Computed values

rhombohedral BiSbS3 (R3m), ultrathin sheet, 1 layer / PBE+D3(BJ) / calculated band gap Eg 0.88 eV
cubic HfRh3 (Pm-3m) / PW91 / calculated band gap Eg 0.00 eV; vs experiment: band gap 0 eV (Cu3Au type, a metal, no gap)
monoclinic ordered Ge0.5Si0.5O2 (P21), (001) face, 7.1 Å film / HSE06@PBE / calculated band gap Eg 4.59 eV
trigonal LiSbTe2 (P-3m1), (10-10) face, 11.1 Å film / DFT (PBEsol) / calculated band gap Eg 0.74 eV
orthorhombic PdNiGeSi (Pmn21), (010) face, 17.2 Å film / r2SCAN meta-GGA / calculated band gap Eg 0.00 eV
rhombohedral ordered In0.5Al0.5Sb (R3m) / HSE06@PBE / calculated band gap Eg 0.78 eV
zirconia, (100)-oriented film, about 8 Å thick, with Se for the outermost O / PBE0@PBE / calculated band gap Eg 3.77 eV
marcasite chromium diantimonide, (001) face, 4.7 Å film / DFT (PBE) (remark: not the ground state) / calculated band gap Eg 0.00 eV; vs experiment: bulk CrSb2 (orthorhombic marcasite, Pnnm): band gap 0.14 eV (electrical resistivity)
alpha-Sr2VO4 (I4/mmm), (001) surface, 12.8 Å film / revPBE / calculated band gap Eg 0.00 eV; vs experiment: Sr2VO4 (I4/mmm): band gap 0.2 eV (film, optical conductivity)
SiGeN2O (P21), (100) surface, 19.3 Å film / HSE06@PBE / calculated band gap Eg 4.30 eV
orthorhombic mercuric sulfate (Pmn21), (100) face, 13.1 Å film / HSEsol / calculated band gap Eg 3.14 eV; vs experiment: bulk HgSO4 (Pmn21): band gap 4.13 eV (298 K, UV-Vis-NIR transmittance)
rhombohedral Sb2SeTe2 (R3m) / PBE+D3(BJ) / calculated band gap Eg 0.16 eV; vs experiment: Sb2SeTe2 (alloy, R-3m): band gap 0.24 eV (300 K, infrared transmission)
rhombohedral ordered Hf0.5Ti0.5Si (R-3m), (11-20) face, 5.7 Å film / DFT (PBEsol) / calculated band gap Eg 0.00 eV
awaruite (Ni3Fe), (111) face, 4.0 Å film / DFT-LDA / calculated band gap Eg 0.00 eV
rock-salt TlBr (Fm-3m), (110) surface, 4.6 Å film / PW91 / calculated band gap Eg 3.42 eV; vs experiment: bulk TlBr (Pm-3m): band gap 2.68 eV
orthorhombic TiTaN (Cmmm), (100) face, 10.5 Å film / DFT (PBE) / calculated band gap Eg 0.00 eV